Computed values

At the MACE-MPA-0 (machine-learned potential) level, tetragonal CeMoSi in P4/nmm, #129 (remark: without LO-TO splitting) shows a maximum zone-center phonon frequency (no LO-TO splitting) of 324 cm⁻¹.

According to DFT-PBEsol, rhombohedral La2PtPdBi2 in R3m, #160 has a volume of 26.8 A^3/atom.

According to LAK, orthorhombic SrCaAsI in Pmm2, #25 has a volume of 45.3 A^3/atom.

According to PET-OMAD-S (machine-learned potential), cubic Li2AgIn in Fm-3m, #225 (remark: without LO-TO splitting) has a maximum zone-center phonon frequency (no LO-TO splitting) of 373 cm⁻¹.

According to DFT-PBEsol, Mg2ZnO3 in Pmmm (at 3 GPa) has a maximum first-shell O–neighbour separation r_max of 2.122 angstrom and a (V − V_0)/V_0 of -1.694 %.

At the PBE+D3 level, zinc blende aluminium arsenide in F-43m, #216 (biaxially strained by -1% in the (001) plane) shows an energy difference ΔE with respect to the unstrained lattice of 1.597 meV atom⁻¹ and an average in-plane stress (tensile positive) of -1.106 GPa.

At the MACE-MPA-0+D3(BJ) (machine-learned potential) level, orthorhombic ScInN2 in Imma, #74 shows a Hill shear modulus of 119.5 GPa, a Young's modulus (Voigt–Reuss–Hill average) of 297.0 GPa, a maximum zone-centre phonon frequency ω_max of the modelled cell of 554.8 cm⁻¹, a relative energy vs. R-3m ordering of -1.851 meV atom⁻¹, a Hill-averaged Poisson ratio of 0.243 and a polycrystalline longitudinal sound velocity of 7.327 km/s.

According to DFT-PBE, tetragonal Cd2Sn2SeTe3 in P4/mmm, #123 has a volume of 29.5 A^3/atom.

According to DFT-PBE, TaMo6 in Fmmm (+1% uniaxial strain along [010]) (remark: doubtful) has an energy difference ΔE with respect to the unstrained lattice of 1.368 meV atom⁻¹.

According to HSE06@PBE, NaNbO3 in R3m (+6.75% shear strain between [1-100] and [11-20]) (remark: doubtful: the cells may differ in a second way, such as a distortion that only some of them made, so their differences needn't come from the stated change) has a computed energy gap of 3.91 eV. Experimentally, unstrained NaNbO3 (Pbcm) has a band gap of 3.4 eV (photoconductivity).

According to WC, Ti2GeSi in P4/mmm has an average DOS within approximately ±0.2 eV of the Fermi level of 0.613 states/eV per atom and an average Fermi velocity of 3.780 10⁵ m/s.

At the DFT (r2SCAN) level, Li3TaO4 in Pmn21 (-0.5% uniaxial strain along [001]) shows a lattice constant a of 6.521 angstrom, a cell length b of 5.616 angstrom, a lattice constant c of 4.867 angstrom, a volumetric mass density of 4.952 g/cm³, an average nearest-neighbor distance ⟨d_NN⟩ of 1.892 angstrom and a shortest center-to-vertex distance in the Li coordination polyhedron of 1.949 angstrom.

At the DFT-PBEsol level, CsPbI2Br perovskite in P4/mmm shows a volume of 46.1 A^3/atom. Experiment gives CsPbI2Br (P21/m) a volume of 48.16 Å³/atom (295 K, diffraction).

At the DFT (r2SCAN) level, hcp metallic lithium in P63/mmc, #194 (shear strain of +5.4% between the [11-20] and [1-100] directions) (remark: without LO-TO splitting) shows a maximum zone-center phonon frequency (no LO-TO splitting) of 324 cm⁻¹.

At the SevenNet-0 (machine-learned potential) level, CrHI in P63/mmc (remark: without LO-TO splitting) shows a maximum zone-center phonon frequency (no LO-TO splitting) of 2548 cm⁻¹.

According to GW (G0W0@PBE), Ge4S2SeTe in Pm has a computed E_g (direct) of 1.035 eV.

At the DFT-PBE level, orthorhombic TaSiCSn in Pmm2, #25 (biaxially strained by -2.4% in the (001) plane) (remark: doubtful) shows an energy difference ΔE with respect to the unstrained lattice of 13.92 meV atom⁻¹.

According to DFT (LDA), cubic CdO (cadmium monoxide) in Fm-3m, #225 has a formation energy from the elements of -1.25 eV atom⁻¹. Measurements on it find a formation enthalpy of -61 kcal/mol, or -1.32 eV/atom (NaCl structure).

According to PBE+U, Li6Cr2O7 in P21/c has a highest spin magnetic moment among all atomic sites of 2.080 Bohr magnetons.

At the PET-OMat-S (machine-learned potential) level, trigonal LaHfTaO6 in P312, #149 shows a c44 of 51.52 GPa, a Hill-averaged Poisson ratio of 0.319, a polycrystalline longitudinal sound velocity of 5.267 km/s, a polycrystalline transverse sound velocity of 2.715 km/s and a Debye temperature Θ_D from the average sound velocity of 370.9 K.

According to DFT-PBE, tetragonal SrPd2As2 in I4/mmm, #139 (in the SrFe2As2 lattice) has a ρλ figure of merit for c-axis transport of 6.965 10⁻¹⁶ Ω m².

According to RPBE+U, CdHgSSe in P3m1 has a volume of 29.7 A^3/atom.

At the DFT-PBEsol level, Ta2CrC3 in Immm shows a magnetic moment per atom of 0.36 μB per atom.

According to DFT-PBE, orthorhombic SrHfRu2Ge2 in Pmn21, #31 (ε_[010] = +2%, uniaxial) has an average DOS within approximately ±0.4 eV of the Fermi level of 0.607 states/eV per atom, an energy difference ΔE with respect to the unstrained lattice of 1.211 meV atom⁻¹ and a stress along the uniaxial loading direction (positive for tension) of 1.160 GPa.

At the revTPSS level, a free-standing 2D crystal of ZrSSe shows a computed energy gap of 0.73 eV.

According to DFT-PBEsol, multilayer Ti3C2 MXene (remark: doubtful) has an average DOS within approximately ±0.2 eV of the Fermi level of 0.290 states/eV per atom.

According to DFT-PBEsol, monoclinic Fe3Ni2 in C2/m, #12 (ε_[001] = -1.5%, uniaxial) has a maximum first-shell Ni–neighbour separation r_max of 2.808 angstrom and an average lateral strain of 0.282 %.

According to DFT-PBEsol, cubic VMn2Sn in Fm-3m, #225 has a bulk modulus B_0 of 213 GPa.

At the PET-OMat-S (machine-learned potential) level, L12 hafnium trialuminide in Pm-3m, #221 shows a volume of 17.1 A^3/atom.

According to SevenNet-l3i5 (machine-learned potential), orthorhombic BaAg2SnS4 in I222, #23 (biaxially strained by +1% in the (001) plane) has an energy difference ΔE with respect to the unstrained lattice of 0.837 meV atom⁻¹ and an average in-plane stress (tensile positive) of 0.521 GPa.

According to HSE06@PBE, monoclinic Ag2PbO2 (silver plumbite) in C2/c, #15 has a computed E_g (direct) of 2.704 eV.

At the PET-OMat-S (machine-learned potential) level, tetragonal AGS (biaxially strained by +3% in the (001) plane) shows a lowest q = 0 optical phonon frequency ν_opt (minus sign if imaginary) of 37.45 cm⁻¹.